DFT results

Calculations on hexagonal La1 Ru3 Si2 in #191 with PBE yield a D(E) averaged from about 0.4 eV below to about 0.4 eV above E_F of 0.835 states/eV per atom.
With PBEsol, we obtain for the rhombohedral ordered CsCl₀.₅Br₀.₅ (10-10) surface in #166 (4.4 Å film) (remark: doubtful: it includes the strain energy of another functional's geometry) a surface formation energy of 0.18 J m-2.
With PBE, we obtain for a neutral vacant tin site (Va_Sn) (site 6 of 6) in orthorhombic ordered Sn₀.₇₅Ge₀.₂₅O₂ in #25 (24-atom cell) an avg. 1NN radial relaxation around the defect (+ outward, − inward) of 0.073 Å and a largest host-atom relaxation distance of 0.444 Å.
With HSE06@PBE, we obtain for the chalcopyrite In₀.₅Ga₀.₅P (110) surface (6.0 Å film) an ionization potential (IP) of 5.71 eV.
With PBE, we obtain for the (100) surface of orthorhombic MgGeN2 in Pna21 (11.0 Å film) an electron affinity χ of 3.43 eV.
With LDA, we obtain for Cs2Sn2Cl3Br3 in Amm2 a hole effective mass (harmonic mean over directions) of 0.154 m_0.
Calculations on the orthorhombic In1 N3 Sc1 Y1 (010) surface in #44 (4.7 Å film) with r2SCAN yield a calculated band gap of 1.76 eV.
Calculations on a neutral vacant nitrogen site (Va_N) in hexagonal Mo1 N2 Ta1 in #194 (32-atom cell, from the pure elements) with r2SCAN yield a formation energy of 3.29 eV.
Calculations on the (001) surface of Ta2Mo in Fmmm (20.4 Å film) with PW91 (remark: doubtful: it includes the strain energy of another functional's geometry) yield a surface formation energy of 2.46 J m-2.
Calculations on the hexagonal cesium graphite (10-10) surface in #191 (8.6 Å film) with PBEsol yield a surface formation energy of 2.70 J m-2.
Calculations on a freestanding sheet of monoclinic ordered MoS₁.₅Se₀.₅ in #11 (3 layers) with optB88-vdW (remark: doubtful) yield an electron affinity χ of 4.33 eV.
Calculations on the (100) surface of ZrTaIr2Si2 in Pmn21 (5.8 Å film) with LDA yield a D(E) averaged from about 0.2 eV below to about 0.2 eV above E_F of 0.861 states/eV per atom.
With PBEsol, we obtain for a neutral tantalum-on-silicon antisite defect (Ta_Si) (next to 3 Nb, 9 Si and 2 Ta) in orthorhombic Nb1 Si6 Ta2 in #21 (36-atom cell) a D(E) averaged from about 0.4 eV below to about 0.4 eV above E_F of 0.334 states/eV per atom.
With PBEsol, we obtain for a neutral vacant germanium site (Va_Ge) in hexagonal germanium dioxide (27-atom cell) a M_tot per cell of 4 μ_B and a largest single-site spin moment (m_max) of 0.833 μ_B.
With r2SCAN, we obtain for the (10-10) surface of 4H-SiC in P63mc (8.0 Å film, hydrogen-capped) a surface energy referenced to the bulk and molecular H₂ of -0.012 J m-2.
Calculations on a neutral Mo vacancy (site 1 of 2) in NbWMo2S8 in P3m1 (36-atom cell, from the pure elements) with rev-vdW-DF2 (remark: doubtful: it includes the strain energy of another functional's geometry) yield a formation energy of 6.77 eV.
With LDA, we obtain for the tetragonal lanthanum copper oxysulfide (100) surface in #129 (7.9 Å film) a calculated band gap of 1.66 eV. As measured, bulk LaCuOS (tetragonal layered LaCuOS-type, P4/nmm) has a band gap of 3.14 eV (powder, optical absorption edge).
With PBE, we obtain for the (100) surface of rutile VO2 in P42/mnm (6.9 Å film) a surface formation energy of 0.55 J m-2.
Calculations on a (110) film of CoFe (about 10 Å thick, with Ga for the outermost Fe) with r2SCAN yield a magnetic moment per atom of 1.64 μB per atom.
Calculations on the (001) surface of rock-salt InN in Fm-3m (7.0 Å film) with MACE-MPA-0 (machine-learned potential) yield a surface formation energy of 0.77 J m-2.
With PET-OMat-S (machine-learned potential), we obtain for the orthorhombic Pb3 S1 Se2 (001) surface in #71 (19.2 Å film) a surface formation energy of 0.32 J m-2.
Calculations on a freestanding sheet of trigonal germanium diselenide in #164 (1 layer) with rev-vdW-DF2 yield an E_f of -0.05 eV atom⁻¹.
Calculations on hexagonal ordered W₀.₇₅Mo₀.₂₅S₂ in #187 with HSE03 yield a calculated largest E_g near the Fermi energy of 1.192 eV and a calculated energy of the lowest unoccupied state relative to the highest occupied state of 1.192 eV. Experimentally, W0.75Mo0.25S2 (alloy, P63/mmc) has an optical gap of 1.9 eV (1 layer, reflectance contrast at room temperature).
With PET-OMAD-S (machine-learned potential), we obtain for ScTaPb2Ge2 in C2 a V/N of 20.2 Å³/atom.